Computed values

Mn2Fe2CoNi3 [Fmmm]; HSE06; calculated VBM–CBM gap: 0.00 eV
Sr2Mn4PbSi3 [Amm2], on the lattice of Sr2Mn4Si3Ge; HSE06; calculated VBM–CBM gap: 0.00 eV
trigonal NbSi₅CGe₅ [P3m1]; vdW-DF3-opt1; calculated VBM–CBM gap: 0.00 eV
triclinic MgGa₂SSe₃ [P1], +2% [001] uniaxial strain; HSE06; calculated VBM–CBM gap: 3.03 eV
orthorhombic Ta₄ReWMnCr [Pmm2]; HSE06; calculated VBM–CBM gap: 0.00 eV
trigonal Zr₂Ni₄GaSb (zirconium nickel gallium antimonide) [P-3m1], -1% [1-100] uniaxial strain; r²SCAN; calculated VBM–CBM gap: 0.00 eV
rhombohedral Ga₆AlAs₆Sb [R3m]; GAM; calculated VBM–CBM gap: 0.00 eV
monoclinic Ba₂Cu₂Cd₂S₅ (barium copper cadmium sulfide) [C2/m]; GGA-PBEsol; calculated VBM–CBM gap: 1.19 eV; vs expt.: band gap 2.21 eV (UV-vis diffuse reflectance)
tetragonal dizirconium silicide [I4/mcm], uniaxial [110] strain of +2.4%, laterally clamped; HSE06; calculated VBM–CBM gap: 0.00 eV; vs expt.: unstrained Zr2Si (tetragonal, I4/mcm): band gap 0 eV (metallic, no gap)
rhombohedral Lu₂CCl₂ [R-3m]; PBEsol+D3(BJ); calculated VBM–CBM gap: 0.77 eV
bromoform (CHBr₃) [P6₃], pressurized to 3 GPa; TASK; calculated VBM–CBM gap: 4.50 eV
tetragonal RbCoC₄O₄ [I-4], in the CsCoC₄O₄ lattice; BEEF-vdW; calculated VBM–CBM gap: 3.72 eV
CdSiN2 [R-3m], on the lattice of CdCN2; HSE03; calculated VBM–CBM gap: 0.00 eV
RbK2Cu3Bi2 [R-3m]; HSE06; calculated VBM–CBM gap: 1.72 eV
Hf6GeSi [Pm-3]; HSE06; calculated VBM–CBM gap: 0.00 eV
hexagonal YSeH [P-6m2]; GW (G₀W₀@r2SCAN); calculated VBM–CBM gap: 2.67 eV
Ge3Cl2Br4 [P-3m1], +1.2% biaxial strain in the (0001) plane; HSE06; calculated VBM–CBM gap: 3.07 eV
orthorhombic Mg₃TaO₄ (magnesium tantalum oxide) [Cmmm], in the Mg₃VO₄ lattice; GGA-PBEsol (remark: doubtful: a missing or small moment may come from starting with too little spin, or none); calculated VBM–CBM gap: 0.00 eV
triclinic C₈H₉ClN₂O₃ [P-1]; HSE03+SOC; calculated VBM–CBM gap: 4.09 eV
orthorhombic YScGaN₃ (yttrium scandium gallium nitride) [Imm2]; GW (G₀W₀@PBE); calculated VBM–CBM gap: 1.74 eV
orthorhombic intermetallic Ca₂In [Pnma], (001) plane strained biaxially by +2%; optB86b-vdW; calculated VBM–CBM gap: 0.00 eV
rhombohedral Hf₃MoSe₆ (hafnium molybdenum selenide) [R-3]; PBEsol+DMFT; calculated VBM–CBM gap: 0.00 eV
NaMg2AlSeS3 [Cm]; HSE06; calculated VBM–CBM gap: 4.11 eV
monoclinic CdSn₅Te₆ (cadmium tin telluride) [C2/m], (001) plane strained biaxially by +3%; LDA; calculated VBM–CBM gap: 0.00 eV
naphthalene (C₁₀H₈); DD-r2SCANH; calculated VBM–CBM gap: 5.15 eV; vs expt.: band gap 5.0 eV (lower end of the quoted range of measured gaps)
CdMgS2 [I-42d]; HSE06; calculated VBM–CBM gap: 3.24 eV
SnTe [Pm-3m]; WC; calculated VBM–CBM gap: 0.00 eV; vs expt.: SnTe (rock salt, Fm-3m): band gap 0.18 eV
orthorhombic RuW₃Ni₂Ag₂Al₈ [Fmmm]; HSE06; calculated VBM–CBM gap: 0.00 eV
trigonal intermetallic CuAu₂In₂ [P-3m1]; r²SCAN; calculated VBM–CBM gap: 0.00 eV
MnNiF6 [R-3]; sX-LDA; calculated VBM–CBM gap: 4.10 eV
triclinic Gd₂Co₂B₃C [P1], pressurized to 6 GPa; HSEsol; calculated VBM–CBM gap: 0.00 eV
rhombohedral intermetallic Ti₄IrNi₃ [R-3m], (0001) plane strained biaxially by -1.6%; LDA; calculated VBM–CBM gap: 0.00 eV